r2SCAN shifted to the HSE06 gap gives monoclinic SnTaNbO6 (Cm, monoclinic) a refractive index at long wavelengths of 2.17, an electronic permittivity of 4.70, a refractive index at 589 nm of 2.25, a birefringence at long wavelengths of 0.187, a birefringence at 589 nm of 0.221 and a Abbe number of 18.

r2SCAN shifted to the HSE06 gap gives Ba2PdPoO6 (Fm-3m) a refractive index at long wavelengths of 4.10, an electronic permittivity of 16.8, a refractive index at 589 nm of 3.00, an onset of direct absorption at 1 per μm of 0.77 eV, a calculated onset above band gap of 0.04 eV and an onset of direct absorption at 10 per μm of 0.93 eV.

r2SCAN+rVV10 shifted to the HSE06 gap gives K2TiI4Cl2 (C2/m) a refractive index at long wavelengths of 2.22, an electronic permittivity of 4.91, a refractive index at 589 nm of 3.01, a birefringence at long wavelengths of 0.211, a birefringence at 589 nm of 1.214 and an onset of direct absorption at 1 per μm of 2.00 eV.

r2SCAN shifted to the HSE06 gap gives orthorhombic SrGdCuSe2S (Cmcm, orthorhombic) a refractive index at long wavelengths of 2.55, an electronic permittivity of 6.48, a refractive index at 589 nm of 2.75, a birefringence at long wavelengths of 0.072, a birefringence at 589 nm of 0.087 and an onset of direct absorption at 1 per μm of 2.56 eV.

r2SCAN shifted to the HSE06 gap gives monoclinic CsCoRhS3 (P21/m, monoclinic) a refractive index at long wavelengths of 2.74, an electronic permittivity of 7.51, a refractive index at 589 nm of 3.72, a birefringence at long wavelengths of 0.660, a birefringence at 589 nm of 2.303 and an onset of direct absorption at 1 per μm of 2.13 eV.

r2SCAN+rVV10 shifted to the HSE06 gap gives trigonal SrInPuCl6 (P-31c, trigonal) a refractive index at long wavelengths of 1.72, an electronic permittivity of 2.95, a refractive index at 589 nm of 1.75, a birefringence at long wavelengths of 0.035, a birefringence at 589 nm of 0.037 and a Abbe number of 35.

r2SCAN+rVV10 shifted to the HSE06 gap gives orthorhombic La2OSe2 (Cmc21, orthorhombic) a refractive index at long wavelengths of 2.47, an electronic permittivity of 6.11, a refractive index at 589 nm of 2.63, a birefringence at long wavelengths of 0.041, a birefringence at 589 nm of 0.035 and a Abbe number of 11.

r2SCAN+rVV10 shifted to the HSE06 gap predicts that AgPd2AuF8 (P-1) has a refractive index at long wavelengths of 2.72, an electronic permittivity of 7.38, a refractive index at 589 nm of 1.58, a birefringence at long wavelengths of 1.190, a birefringence at 589 nm of 0.373 and an onset of direct absorption at 1 per μm of 1.19 eV.

r2SCAN+rVV10 shifted to the HSE06 gap predicts that monoclinic SrLaAgSe3 (P21/m, monoclinic) has a refractive index at long wavelengths of 2.55, an electronic permittivity of 6.48, a refractive index at 589 nm of 2.80, a birefringence at long wavelengths of 0.081, a birefringence at 589 nm of 0.140 and an onset of direct absorption at 1 per μm of 2.05 eV.

r2SCAN shifted to the HSE06 gap predicts that monoclinic CuZn2F6 (P21/c, monoclinic) has a refractive index at long wavelengths of 1.47, an electronic permittivity of 2.17, a refractive index at 589 nm of 1.48, a birefringence at long wavelengths of 0.047, a birefringence at 589 nm of 0.050 and a Abbe number of 86.

r2SCAN+rVV10 shifted to the HSE06 gap gives rhombohedral K2ZnSnBr6 (R3, rhombohedral) a refractive index at long wavelengths of 1.85, an electronic permittivity of 3.42, a refractive index at 589 nm of 1.92, a birefringence at long wavelengths of 0.061, a birefringence at 589 nm of 0.064 and a Abbe number of 15.

r2SCAN shifted to the HSE06 gap gives cubic ordered Cu3I0.5Br0.5O4 (Fm-3m, cubic) a refractive index at long wavelengths of 2.49, an electronic permittivity of 6.18, a refractive index at 589 nm of 2.65, a Abbe number of 10, an onset of direct absorption at 1 per μm of 2.92 eV and a calculated onset above band gap of 0.09 eV.

r2SCAN+U+rVV10 shifted to the HSE06 gap predicts that monoclinic RbTiSnCl6 (C2, monoclinic) has a refractive index at long wavelengths of 1.84, an electronic permittivity of 3.38, a refractive index at 589 nm of 1.91, a birefringence at long wavelengths of 0.140, a birefringence at 589 nm of 0.194 and a Abbe number of 13.

r2SCAN+U shifted to the HSE06 gap predicts that tetragonal CoMnFeO4 (P4122, tetragonal) has a refractive index at long wavelengths of 2.20, an electronic permittivity of 4.83, a refractive index at 589 nm of 2.34, a birefringence at long wavelengths of 0.200, a birefringence at 589 nm of 0.270 and an onset of direct absorption at 1 per μm of 2.35 eV.

r2SCAN+rVV10 shifted to the HSE06 gap predicts that triclinic C11H9FN2O3 (P-1, triclinic) has a refractive index at long wavelengths of 1.74, an electronic permittivity of 3.04, a refractive index at 589 nm of 1.79, a birefringence at long wavelengths of 0.421, a birefringence at 589 nm of 0.476 and a Abbe number of 23.

r2SCAN+rVV10 shifted to the HSE06 gap gives cubic Cs2CaSnBr6 (Fm-3m, cubic) a refractive index at long wavelengths of 1.89, an electronic permittivity of 3.56, a refractive index at 589 nm of 1.95, a Abbe number of 17, an onset of direct absorption at 1 per μm of 3.87 eV and a calculated onset above band gap of 0.01 eV.

r2SCAN+rVV10 shifted to the HSE06 gap gives Sc(ClO4)2(OH)·H2O (P21/c) a refractive index at long wavelengths of 1.62, an electronic permittivity of 2.63, a refractive index at 589 nm of 1.64, a birefringence at long wavelengths of 0.007, a birefringence at 589 nm of 0.008 and a Abbe number of 63.

r2SCAN shifted to the HSE06 gap with spin–orbit coupling predicts that monoclinic bismuth titanate (Bi4Ti3O12) (C2/m, monoclinic) has a refractive index at long wavelengths of 2.43, an electronic permittivity of 5.90, a refractive index at 589 nm of 2.53, a birefringence at long wavelengths of 0.125, a birefringence at 589 nm of 0.148 and a Abbe number of 19. Measurements on Bi4Ti3O12 (phase not stated) find a refractive index of 2.59 (single crystal).

r2SCAN shifted to the HSE06 gap gives monoclinic SrSnSiO5 (C2/c, monoclinic) a refractive index at long wavelengths of 1.75, an electronic permittivity of 3.05, a refractive index at 589 nm of 1.77, a birefringence at long wavelengths of 0.038, a birefringence at 589 nm of 0.039 and a Abbe number of 57.

r2SCAN+rVV10 shifted to the HSE06 gap predicts that trigonal W2MoTe4Se2 (P3m1, trigonal) has a refractive index at long wavelengths of 3.70, an electronic permittivity of 13.7, a refractive index at 589 nm of 4.39, a birefringence at long wavelengths of 0.802, a birefringence at 589 nm of 1.180 and an onset of direct absorption at 1 per μm of 1.45 eV.

r2SCAN+U shifted to the HSE06 gap predicts that triclinic vanadium dioxide (VO2) (P1, triclinic) has a refractive index at long wavelengths of 2.79, an electronic permittivity of 7.76, a refractive index at 589 nm of 3.47, a birefringence at long wavelengths of 0.128, a birefringence at 589 nm of 0.437 and an onset of direct absorption at 1 per μm of 1.94 eV. As measured, VO2 (P21/c) has a refractive index of 2.51 (at 630 nm) and an electronic permittivity of 12 (295 K, infrared micro-transmission).

r2SCAN+rVV10 shifted to the HSE06 gap predicts that tetragonal Ag2CdSiTe4 (I-42m, tetragonal) has a refractive index at long wavelengths of 2.96, an electronic permittivity of 8.77, a refractive index at 589 nm of 3.42, a birefringence at long wavelengths of 0.064, a birefringence at 589 nm of 0.252 and an onset of direct absorption at 1 per μm of 1.18 eV.

r2SCAN shifted to the HSE06 gap gives trigonal Cs2LiCuF6 (P-3m1, trigonal) a refractive index at long wavelengths of 1.57, an electronic permittivity of 2.45, a refractive index at 589 nm of 1.59, a birefringence at long wavelengths of 0.027, a birefringence at 589 nm of 0.033 and a Abbe number of 29.

r2SCAN+rVV10 shifted to the HSE06 gap predicts that monoclinic Rb3Al2P3 (P21/m, monoclinic) has a refractive index at long wavelengths of 2.43, an electronic permittivity of 5.92, a refractive index at 589 nm of 2.66, a birefringence at long wavelengths of 0.141, a birefringence at 589 nm of 0.200 and an onset of direct absorption at 1 per μm of 2.50 eV.

r2SCAN shifted to the HSE06 gap predicts that triclinic Hf2ON2 (P1, triclinic) has a refractive index at long wavelengths of 2.47, an electronic permittivity of 6.12, a refractive index at 589 nm of 2.57, a birefringence at long wavelengths of 0.037, a birefringence at 589 nm of 0.043 and a Abbe number of 20.

r2SCAN shifted to the HSE06 gap predicts that trigonal Sr3Al2MoO9 (P-3m1, trigonal) has a refractive index at long wavelengths of 2.15, an electronic permittivity of 4.64, a refractive index at 589 nm of 2.26, a birefringence at long wavelengths of 0.022, a birefringence at 589 nm of 0.026 and an onset of direct absorption at 1 per μm of 2.91 eV.

r2SCAN+U shifted to the HSE06 gap predicts that triclinic Fe4O5F3 (P-1, triclinic) has a refractive index at long wavelengths of 2.45, an electronic permittivity of 6.02, a refractive index at 589 nm of 2.48, a birefringence at long wavelengths of 0.358, a birefringence at 589 nm of 1.377 and an onset of direct absorption at 1 per μm of 1.53 eV.

r2SCAN shifted to the HSE06 gap predicts that orthorhombic Na2MgRhF8 (Cmmm, orthorhombic) has a refractive index at long wavelengths of 1.53, an electronic permittivity of 2.36, a refractive index at 589 nm of 1.57, a birefringence at long wavelengths of 0.069, a birefringence at 589 nm of 0.080 and an onset of direct absorption at 1 per μm of 2.72 eV.

r2SCAN+U shifted to the HSE06 gap predicts that trigonal NiTh(PO4)2 (P-3m1, trigonal) has a refractive index at long wavelengths of 1.76, an electronic permittivity of 3.08, a refractive index at 589 nm of 1.78, a birefringence at long wavelengths of 0.020, a birefringence at 589 nm of 0.020 and a Abbe number of 55.

r2SCAN+rVV10 shifted to the HSE06 gap gives monoclinic C13H7F6N5 (C2/c, monoclinic) a refractive index at long wavelengths of 1.74, an electronic permittivity of 3.03, a refractive index at 589 nm of 1.79, a birefringence at long wavelengths of 0.450, a birefringence at 589 nm of 0.519 and a Abbe number of 18.

r2SCAN+rVV10 shifted to the HSE06 gap gives orthorhombic NaAgCdCl4 (Imma, orthorhombic) a refractive index at long wavelengths of 1.77, an electronic permittivity of 3.15, a refractive index at 589 nm of 1.81, a birefringence at long wavelengths of 0.021, a birefringence at 589 nm of 0.022 and a Abbe number of 33.

r2SCAN+rVV10 shifted to the HSE06 gap gives Rb2N2Te (C2/c) a refractive index at long wavelengths of 2.01, an electronic permittivity of 4.04, a refractive index at 589 nm of 2.26, a birefringence at long wavelengths of 0.021, a birefringence at 589 nm of 0.013 and an onset of direct absorption at 1 per μm of 2.76 eV.